Computed values

## Pb4SnSe2Te3 [I4mm]
HSE06 hybrid DFT results
V/N: 32 Å³/atom

## SrLaO2Br [I4mm, no. 107]
revTPSS results
V/N: 23 Å³/atom

## Pt3Ag2IrMo2 [Pmm2, no. 25]
r2SCAN meta-GGA results
V/N: 15 Å³/atom

## AlN [Fm-3m, no. 225]
r2SCAN meta-GGA results
V/N: 8 Å³/atom
observed: AlN (P63mc): volume = 10.43 Å³/atom (diffraction)